{"compound": "Ca3Hf2N6Zr", "space_group": "C2/m", "method": "SOGGA", "cell volume per atom [Å3/atom]": 12.8}
{"compound": "ordered Sc0.5In0.5N", "space_group": "R-3m", "method": "BLYP", "cell volume per atom [Å3/atom]": 12.6}
{"compound": "LaPd2Y", "space_group": "Amm2", "method": "DFT (PBEsol)", "cell volume per atom [Å3/atom]": 23.0}
{"compound": "PtS2Se2Sn", "space_group": "P-3m1", "system": "(0001)-plane biaxial strain: -1%", "method": "r2SCAN+D3(BJ)", "cell volume per atom [Å3/atom]": 22.3}
{"compound": "Al4As4CdS", "space_group": "R3m", "system": "(0001)-plane biaxial strain: -0.75%", "method": "PET-MAD-S 1.6 (machine-learned potential)", "cell volume per atom [Å3/atom]": 23.1}
{"compound": "LaH2Br", "space_group": "R-3m", "method": "r2SCAN+D3(BJ)-ATM", "cell volume per atom [Å3/atom]": 18.7}
{"compound": "C4HfTa3", "space_group": "Pmmm", "method": "HSE06 hybrid DFT", "cell volume per atom [Å3/atom]": 11.3}
{"compound": "TiSi2-type Al2Ru", "system": "(001)-plane biaxial strain: -2%", "method": "r2SCAN meta-GGA", "cell volume per atom [Å3/atom]": 13.3}
{"compound": "Ba2BiLaO6", "space_group": "C2/m", "system": "ε_[010] = -4.5%, uniaxial", "method": "DFT (PBEsol)", "cell volume per atom [Å3/atom]": 16.4}
{"compound": "zinc-blende CdTe", "space_group": "F-43m", "system": "+2% uniaxial strain along [001]", "method": "PBEsol+D3(BJ)", "cell volume per atom [Å3/atom]": 33.0, "expt.": "unstrained CdTe (F-43m): volume 34.01 Å³/atom (diffraction)"}
{"compound": "In4Al2P3Sb3", "space_group": "P3m1", "method": "vdW-DF2", "cell volume per atom [Å3/atom]": 31.5}
{"compound": "NbVW", "space_group": "Imma", "method": "DFT (PBEsol)", "cell volume per atom [Å3/atom]": 15.9}